Compound & Symmetry & lab value & Theory & Remark & Debye-averaged speed of sound [km s⁻¹] & Highest acoustic velocity v_max over all propagation directions [km s⁻¹] & min. single-crystal sound speed (all directions) [km s⁻¹] & Polycrystalline acoustic impedance [MRayl] & Cahill's glass limit of the phonon thermal conductivity at 300 K [W/(m·K)] \\
\hline
TiNi2B4 & Immm, No. 71 & - & r2SCAN & metallic, and in good metals electrons carry most of the heat & 5.86 & 10.05 & 4.96 & 54.5 & 1.75 \\
Sc5Si4 & Pnma, No. 62 & - & r2SCAN & metallic, and in good metals electrons carry most of the heat & 4.61 & 7.58 & 3.57 & 23.6 & 1.02 \\
Y16Mo15O48Te & P-1 & - & r²SCAN+U & - & 3.62 & 7.33 & 2.98 & 40.4 & 1.12 \\
Tb16PdP15 & Im-3m, No. 229 & - & r2SCAN & metallic, and in good metals electrons carry most of the heat & 3.29 & 5.53 & 2.64 & 35.0 & 0.70 \\
Nb2Se & P4/nmm, No. 129 & - & r²SCAN+rVV10 & metallic, and in good metals electrons carry most of the heat & 2.54 & 6.01 & 1.78 & 33.5 & 0.68 \\
Cu2CdSnTe4 & I-42m & - & r²SCAN+rVV10 & - & 2.03 & 3.83 & 1.43 & 21.9 & 0.41 \\
KPN2 & I-42d, No. 122 & - & r²SCAN+rVV10 & - & 4.62 & 9.58 & 3.36 & 27.7 & 1.32 \\
Zn4Cr3Sb(P2O7)4 & P1 & - & r²SCAN+U & - & 3.21 & 8.20 & 1.68 & 22.8 & 1.11 \\
famatinite-type Cu3SbSe4 & - & mean speed of sound 2.256 km/s (polycrystal, 96.6% dense, 295 K, from measured longitudinal and transverse sound velocities) & r²SCAN+rVV10 & - & 2.22 & 4.37 & 1.57 & 24.2 & 0.54 \\
YTi7Nb8C16 & P-1, No. 2 & - & r2SCAN & metallic, and in good metals electrons carry most of the heat & 6.17 & 9.46 & 5.37 & 58.7 & 1.56 \\
CaZrV2O8 & I-4 & - & r2SCAN & - & 4.14 & 8.26 & 3.12 & 32.8 & 1.29 \\
TiTe7S16 & R-3m, No. 166 & - & r²SCAN+D3 & - & 2.10 & 5.16 & 1.33 & 15.6 & 0.51 \\
MgTe & F-43m, No. 216 & - & r²SCAN+rVV10 & - & 2.08 & 4.11 & 1.43 & 14.6 & 0.39 \\
Ca16N8BrF7 & P-1 & - & r2SCAN & - & 4.03 & 7.11 & 2.99 & 19.8 & 1.03 \\
CuInTe2 & I-42d, No. 122 & mean speed of sound 2.072 km/s (polycrystal, 295 K, Debye average of ultrasonic pulse-echo speeds) & r²SCAN+rVV10 & - & 2.10 & 3.91 & 1.48 & 22.1 & 0.42 \\
HgInGaS4 & I-4 & - & r²SCAN+rVV10 & - & 2.06 & 3.88 & 1.34 & 17.9 & 0.47 \\
SrGa2O4 & P21/c, No. 14 & - & r2SCAN & - & 3.12 & 5.88 & 2.44 & 25.3 & 0.91 \\
sulvanite Cu3NbS4 & - & - & r²SCAN+rVV10 & - & 2.87 & 5.03 & 2.25 & 19.1 & 0.68 \\
stannite Cu2HgSnSe4 & I-42m & - & r²SCAN+rVV10 & - & 1.99 & 3.97 & 1.37 & 24.4 & 0.47 \\
inverse spinel MgGa2O4 & Imma, No. 74 & - & r2SCAN & - & 4.81 & 8.40 & 3.60 & 42.1 & 1.47 \\